Computed values

| Formula | Space group | System | Theory | Result | experiment |
|---|---|---|---|---|---|
| rhombohedral Ac2GeBr | R-3m | - | r²SCAN+rVV10 | energy of formation -1.37 eV/atom | - |
| rhombohedral Rb2K2CdP2 | R-3m | - | r²SCAN+rVV10 | lowest frequency by r2SCAN with dispersion forces among the optical phonons at the zone's centre and the waves that double the cell 26 cm⁻¹ | - |
| Rb2Mo3As3 | P-6m2 | - | r²SCAN+rVV10 | density 5.47 g/cm³; energy above competing phases -13 meV/atom; cohesive energy 4.02 eV/atom; states at Fermi level 0.34 per eV per atom | - |
| orthorhombic NaCdP | Pnma | - | r2SCAN meta-GGA | density-of-states mass of the electrons 0.08 mₑ; electron mass in the lightest direction 0.07 mₑ; electron mass in the heaviest direction 0.10 mₑ; electrons' distance to the next band at their edge 0.51 eV; density-of-states mass of the holes 1.02 mₑ; hole mass in the lightest direction 0.34 mₑ | - |
| trigonal CsBe2Cl5 | P31m | - | r²SCAN+rVV10 | largest coupling of a longitudinal thickness vibration 5.6 %; largest longitudinal piezoelectric strain coefficient 10.3 pC/N; largest longitudinal piezoelectric stress coefficient 0.23 C/m²; largest transverse coefficient e31,f of a clamped film 0.13 C/m²; largest longitudinal piezoelectric voltage coefficient 251.0 mV m/N; largest harvesting figure e31,f²/ε 0.4 GPa | - |
| PbO | Pnma | - | HSE06 hybrid DFT | calculated least direct gap 2.81 eV | PbO (P4/nmm): smallest direct gap = 2.84 eV (300 K, optical absorption) |
| monoclinic LiSr2ReN4 | P21/m | - | r²SCAN+rVV10 | density 6.00 g/cm³; energy above competing phases -163 meV/atom; cohesive energy 5.15 eV/atom | - |
| trigonal ScCuAsBr | P-3m1 | - | r2SCAN meta-GGA | energy of formation -1.18 eV/atom | - |
| RbBr3 | Pnma | - | r2SCAN meta-GGA | static permittivity 7.3 | - |
| rhombohedral Tl2Sb2TeSe3 | R3m | - | r2SCAN meta-GGA | volume 30.7 Å³/atom | - |
| orthorhombic Na2PtH2 | Immm | - | r2SCAN meta-GGA | phonon-limited resistivity at 300 K along the best direction in r2SCAN 4.22 μΩ cm; ratio of the highest to the lowest resistivity by direction in r2SCAN 52.10; phonon-limited resistivity at 77 K by Ziman's formula in r2SCAN 1.76 μΩ cm; rise of the phonon-limited resistivity with temperature at 300 K in r2SCAN 0.388 % per K; Drude lifetime of the electrons at 300 K 28.4 fs; plasma energy in r2SCAN 4.38 eV | - |
| orthorhombic K2TlBi2 | Pnma | - | r²SCAN+rVV10 | calculated band gap 0.78 eV | - |
| rhombohedral Bi2FeCrO6 (bismuth iron chromium oxide) | R3 | - | HSE06 hybrid DFT | calculated band gap 2.65 eV | Bi2FeCrO6 (phase not stated): band gap = 1.5 eV (solar cell absorber, gap depends on Fe/Cr ordering) |
| monoclinic Na3Mg2TaO6 | C2/m | - | r2SCAN meta-GGA | volume 10.9 Å³/atom | - |
| orthorhombic ZnAl2As4 | Pna21 | temperature: 300, bands: hse06, carriers: holes, doping: 19 | phonons at Γ and the response to a field (r²SCAN) | static permittivity, as AMSET was given it 11.8; polar phonon's effective energy 32 meV | - |
| Cd2SiO4 | Fd-3m | carriers: electrons | a thermal average over PBEsol's bands (fitted to HSE06's) | electrons' conductivity mass on HSE06's bands 0.313 mₑ | - |